First-principles data

| Compound | Space group | System | Method | V/N [Å3/atom] | measured |
|---|---|---|---|---|---|
| ordered In$_{0.25}$Ga$_{0.5}$Al$_{0.25}$As | I$\bar{4}$2m, tetragonal | - | revM06 | 23.8 | - |
| Cs$_2$KInBr$_3$Cl | Pm, monoclinic | - | PET-OMAD-S (machine-learned potential) | 39.0 | - |
| AlB2-type ZrB2 | P6/mmm | +1% biaxial strain in the (10-10) plane | MACE-MPA-0 (machine-learned potential) | 10.6 | unstrained ZrB2 (P6/mmm): volume = 10.18 Å³/atom (diffraction) |
| magnesium selenide | P4$_2$/mnm, tetragonal | at 3 GPa | r2SCAN | 25.6 | - |